{"formula": "monoclinic TaGaOCl4", "sg": "C2, #5", "case": "ultrathin sheet, thickness 1 layer", "xc": "rVV10", "ΔH_f [eV per atom]": -1.65}
{"formula": "monoclinic Cu2HfTe3", "sg": "C2/m, #12", "xc": "DFT-PBEsol", "ΔH_f [eV per atom]": -0.47}
{"formula": "tetragonal CaPt2AlGe", "sg": "P4/nmm, #129", "xc": "hybrid DFT (HSE06)", "remark": "doubtful: it includes the strain energy of another functional's geometry", "ΔH_f [eV per atom]": -1.01}
{"formula": "CuSbSF2", "sg": "Cmcm", "xc": "mBEEF", "ΔH_f [eV per atom]": -1.30}
{"formula": "La2Pd6B", "sg": "R-3m", "xc": "optPBE-vdW", "remark": "doubtful: it includes the strain energy of another functional's geometry", "ΔH_f [eV per atom]": -0.75}
{"formula": "B2 ScZn", "sg": "Pm-3m, #221", "xc": "DFT (r2SCAN)", "ΔH_f [eV per atom]": -0.42, "experiment": "formation enthalpy -83 kJ/mol, or -0.4301 eV/atom (298 K, high-temperature direct synthesis calorimetry)"}
{"formula": "monoclinic Ag2Cr2SiS6", "sg": "C2/m, #12", "xc": "DFT-PBEsol", "remark": "not the ground state", "ΔH_f [eV per atom]": -0.53}
{"formula": "rhombohedral RbNa2AsCl6", "sg": "R-3, #148", "xc": "DFT (r2SCAN)", "ΔH_f [eV per atom]": -1.59}
{"formula": "trigonal Nb2Mo2Co3", "sg": "P3m1, #156", "xc": "hybrid DFT (HSE06)", "ΔH_f [eV per atom]": 0.28}
{"formula": "orthorhombic Ta6WMo5", "sg": "Immm, #71", "xc": "PET-OMAD-S (machine-learned potential)", "ΔH_f [eV per atom]": -0.15}
{"formula": "rhombohedral La3Cu4AlIn3", "sg": "R3m, #160", "xc": "PET-OMat-S (machine-learned potential)", "ΔH_f [eV per atom]": -0.30}
{"formula": "monoclinic ordered Bi3Te1.5S2.5", "sg": "Cm, #8", "xc": "PET-OMat-S (machine-learned potential)", "remark": "doubtful: it includes the strain energy of another functional's geometry", "ΔH_f [eV per atom]": -0.20}